Volume: theory against experiment

NaSr3Be3(BO3)3F4 (R3m)
- calculated, HSEsol: 11.34 Å³/atom
- calculated, r2SCAN meta-GGA: 11.6 Å³/atom
- expt.: 11.38 Å³/atom (93 K, diffraction)

TlTaS3 (Pnma)
- calculated, r2SCAN meta-GGA: 23.76 Å³/atom
- calculated, vdW-DF2: 26.27 Å³/atom
- calculated, DFT (PBE): 24.5 Å³/atom
- calculated, rev-vdW-DF2: 23.11 Å³/atom
- calculated, DFT (PBEsol): 22.31 Å³/atom
- calculated, HSE06 hybrid DFT: 24.15 Å³/atom
- calculated, PBE0: 24.14 Å³/atom
- calculated, r2SCAN+rVV10: 22.99 Å³/atom
- expt.: 22.97 Å³/atom (diffraction)

RbCd4As3 (R-3m)
- calculated, DFT (PBEsol): 26.43 Å³/atom
- calculated, PET-OMat-S (machine-learned potential): 28.45 Å³/atom
- calculated, DFT (PBE): 28.23 Å³/atom
- calculated, DFT-LDA: 25.28 Å³/atom
- calculated, r2SCAN meta-GGA: 27.32 Å³/atom
- calculated, SevenNet-l3i5 (machine-learned potential): 28.42 Å³/atom
- calculated, r2SCAN+rVV10: 26.72 Å³/atom
- expt.: 26.70 Å³/atom (200 K, diffraction)

Cd2(OH)3Cl (Pnma)
- calculated, r2SCAN meta-GGA: 14 Å³/atom
- expt.: 13.99 Å³/atom (diffraction)

C4H6O2N2 (P21/c)
- calculated, r2SCAN+rVV10: 7.88 Å³/atom
- expt.: 8.28 Å³/atom (123 K, diffraction)

Te5O4F22 (I41/a)
- calculated, r2SCAN meta-GGA: 15.22 Å³/atom
- calculated, r2SCAN+rVV10: 14.04 Å³/atom
- expt.: 15.81 Å³/atom (diffraction)

CuC6O4N6H4 (C2/m)
- calculated, r2SCAN+rVV10: 11.68 Å³/atom
- expt.: 12.13 Å³/atom (298 K, diffraction)

Ba7B4S13 (C2/c)
- calculated, r2SCAN meta-GGA: 26.23 Å³/atom
- calculated, HSEsol: 25.12 Å³/atom
- calculated, HSE06 hybrid DFT: 26.24 Å³/atom
- calculated, r2SCAN+rVV10: 25.64 Å³/atom
- expt.: 25.84 Å³/atom (diffraction)